DFT results

monoclinic ordered Cs1.5K0.5AgSb in Pm was studied in DFT-PBEsol (remark: doubtful), where its electron effective mass equals 0.43 m_0. Within DFT-PBEsol, trigonal CdMg5S5Se in P3m1 is found to have a volume per atom of 23.5 A^3/atom. monoclinic ordered Mg2Ta0.5Nb0.5N3 in Cm was studied in MS2, where its calculated band gap equals 3.06 eV. orthorhombic lanthanum oxysulfide (La2O2S) in Pnnm was studied in DFT (r2SCAN), where its E_f equals -3.39 eV/atom. When La2O2S (P-3m1) is measured, the formation enthalpy is -1724 kJ/mol, or -3.573 eV/atom (powder, average of compiled experimental values). monoclinic Li2MoOF5 in Cm was studied in DFT-PBEsol, where its Debye temperature (elastic) equals 453.9 K. Within SevenNet-0 (machine-learned potential), cubic ordered FeSn0.5Ge0.5 in Fm-3m (remark: without LO-TO splitting) is found to have an ω_max(Γ) of 173 cm⁻¹. Within hybrid DFT (HSE06), orthorhombic IrRu2 in Immm is found to have a density of electronic states g(E) within roughly 0.2 eV on either side of the Fermi level of 0.741 states/eV per atom and a ⟨vF⟩ of 6.793 10⁵ m/s. Within DFT (r2SCAN), cubic trichromium silicide (Cr3Si) in Pm-3n (biaxially strained by -2.4% in the (001) plane) is found to have a volume per atom of 10.8 A^3/atom. As measured, unstrained Cr3Si (Pm-3n) has a volume of 11.81 Å³/atom (diffraction). monoclinic SrAlSiO4F in C2/c was studied in DFT (r2SCAN), where its average ε∞ equals 2.792 and its n∞ (orientational average) equals 1.671. Within PBEsol+SOC, Sr4Pt in P2/m is found to have a calculated band gap of 0.00 eV. Within DFT (LDA), monoclinic bismuth selenide (Bi2Se3) in C2/m is found to have a frequency of the highest optical mode at Γ in the computed cell of 180.2 cm⁻¹. RbBrCl2 in P63/mmc was studied in PBEsol+D4 (remark: without LO-TO splitting), where its ω_max(Γ) equals 310 cm⁻¹. Within BEEF-vdW, Sr2AuO2Br in R-3m is found to have a c33 of 75.62 GPa, a c44 of 12.84 GPa, a Poisson's ratio (Voigt–Reuss–Hill average) of 0.329, a longitudinal wave speed cL in a polycrystal of 3.489 km s⁻¹, a shear sound speed (polycrystalline) of 1.760 km s⁻¹ and a Debye temperature (elastic) of 202.4 K. tetragonal Li3BiS4 in I-42m was studied in PET-MAD-S 1.6 (machine-learned potential), where its shear modulus (VRH average) equals 13.08 GPa, its aggregate Young's modulus Y (VRH) equals 34.31 GPa, its c11 equals 38.11 GPa, its c12 equals 25.81 GPa, its c13 equals 25.96 GPa and its c33 equals 42.03 GPa. L12 HfPt3 in Pm-3m (biaxially strained by -1.5% in the (001) plane) was studied in hybrid DFT (HSE06) (remark: without LO-TO splitting), where its ω_max(Γ) equals 177 cm⁻¹. Within hybrid DFT (HSE06), monoclinic Ba2MnH7 in Cm is found to have a volume per atom of 13.1 A^3/atom. cubic magnesium telluride (MgTe) in Fm-3m (biaxially strained by +1% in the (001) plane) was studied in r2SCANh, where its calculated band gap equals 1.30 eV. Measurements on unstrained MgTe (F-43m) find a band gap of 3.6 eV. Within r2SCAN+D3(BJ), trigonal LuGeTe3 in P-31m is found to have a hole effective mass mh* harmonically averaged over directions of 0.279 m_0. C15 NbCr2 in Fd-3m was studied in DFT-PBEsol, where its incompressibility equals 248 GPa. Experiment gives it a bulk modulus of 229.4 GPa (experiment quoted from Chu et al. 1995). Within DFT-PBEsol, WAlO4 in C2/m (+1% biaxial strain in the (001) plane) (remark: without LO-TO splitting) is found to have an ω_max(Γ) of 864 cm⁻¹. tetragonal Ti2CoGa3 in P4/mmm was studied in DFT (LDA), where its density of electronic states g(E) within roughly 0.4 eV on either side of the Fermi level equals 0.783 states/eV per atom, its spin polarization near the Fermi level equals -4.43 % and its largest local magnetic moment (spin contribution) equals 0.304 μ_B. Within SevenNet-0 (machine-learned potential), tetragonal BaMgGaSn2 in I-4m2 (remark: without LO-TO splitting) is found to have an ω_max(Γ) of 186 cm⁻¹. Within PET-OMAD-S (machine-learned potential), tetragonal LaYV2O8 in I-4 is found to have a shear sound speed (polycrystalline) of 3.064 km s⁻¹ and a Debye temperature (elastic) of 440.9 K. Within DFT (r2SCAN), MnAg8 in I4/mmm (remark: not the ground state) is found to have a lowest optical-branch frequency at the BZ center (negative for an imaginary mode) of 86.06 cm⁻¹. trigonal SrCoO6I in P312 was studied in DFT-PBEsol, where its volume per atom equals 13.1 A^3/atom. Cd2SiTe4 in I-42m was studied in DFT-PBEsol, where its c33 equals 32.06 GPa, its c44 equals 18.94 GPa, its Poisson's ratio (Voigt–Reuss–Hill average) equals 0.295, its longitudinal wave speed cL in a polycrystal equals 2.765 km s⁻¹, its shear sound speed (polycrystalline) equals 1.490 km s⁻¹ and its Debye temperature (elastic) equals 154.0 K. Within PET-OMat-S (machine-learned potential), SiGe2 in Cm is found to have a frequency of the highest optical mode at Γ in the computed cell of 392.2 cm⁻¹. Within DFT-PBEsol, MgZrPd2 in Fm-3m (remark: without LO-TO splitting) is found to have an ω_max(Γ) of 265 cm⁻¹. Within DFT (LDA), monoclinic HfVSe4 in P2/m is found to have a density of electronic states g(E) within roughly 0.2 eV on either side of the Fermi level of 0.615 states/eV per atom, a spin polarization near the Fermi level of 28.12 % and a largest local magnetic moment (spin contribution) of 0.586 μ_B. trigonal Ta2Si3C5 in P3m1 was studied in DFT (r2SCAN), where its density of electronic states g(E) within roughly 0.2 eV on either side of the Fermi level equals 0.284 states/eV per atom. tetragonal Fe4Pd5 in I4/mmm was studied in HISS (remark: doubtful: it relaxed to a cell whose proportions differ from the given one's by over 8%), where its calculated band gap equals 0.00 eV. Within PBEsol on HSE06 bands+SOC, tetragonal ordered Cs0.5Rb0.5MgSb in P4mm is found to have an isotropically averaged electron mobility μe at 300 K of 119.3 cm2/V·s, a μn (⊥ c, T = 300 K) of 160.4 cm2/V·s, a mobility of electrons parallel to the c axis at T = 300 K of 37.05 cm2/V·s, a 300 K hole mobility μp, avg. over crystal directions of 53.94 cm2/V·s, a hole drift mobility μp (⊥ c, T = 300 K) of 74.01 cm2/V·s and a hole drift mobility μp (∥ c, T = 300 K) of 13.80 cm2/V·s.